formula; space group; system; functional; remark; result; measured
Li2Nb2SSe3; P3m1, no. 156; -; DFT (PBEsol); -; calculated band gap 0.6 eV; -
Ba2Ni2In intermetallic; R-3m, no. 166; under 2 GPa pressure; DFT (PBEsol); -; lowest optical phonon at the zone centre (negative if imaginary) 32.46 cm⁻¹; -
YNbO4; F-43m; -; SevenNet-0 (machine-learned potential); -; volume 33 Å³/atom; YNbO4 (C2/c): volume = 12.22 Å³/atom (diffraction)
Sr6SiGeO2; Imm2; at 0.5 GPa; PET-OMAD-S (machine-learned potential); -; lowest optical phonon at the zone centre (negative if imaginary) 14.63 cm⁻¹; -
AgAsIn2S2; I-4m2, no. 119; -; r2SCAN meta-GGA; doubtful: the gap is so narrow that the bands may be inverted; hole mass (harmonic mean over directions) 0.128 m_e; -
ZnCo2In intermetallic; P4/mmm, no. 123; -; DFT (PBEsol); without LO-TO splitting; highest zone-center phonon frequency 281 cm-1; -
CGe3; R3m, no. 160; -; DFT-LDA; -; "elastic constant C13 63.27 GPa; elastic constant C33 235.1 GPa; elastic constant C44 52.14 GPa; Poisson's ratio (Hill average) 0.283; Vickers hardness (empirical estimate) 7.478 GPa; longitudinal speed of sound in a polycrystal 5.350 km/s"; -
Ir2CuZn4 intermetallic; Cmmm, no. 65; -; BLYP; doubtful: it includes the strain energy of another functional's geometry; formation energy -0.2 eV/atom; -